wurtzite AlN (P63mc), -1.5% biaxial strain in the (0001) plane by LAK -> cell volume per atom 10.2 Å^3/atom; vs lab value: unstrained AlN (P63mc): volume 10.43 Å³/atom (diffraction)
BiCuSeO (P4/nmm), +1.6% uniaxial strain along [100] by PET-MAD-S 1.6 (machine-learned potential) -> total energy per atom referenced to zero strain 1.210 meV/atom, applied uniaxial stress (σ > 0 for tension) 1.411 GPa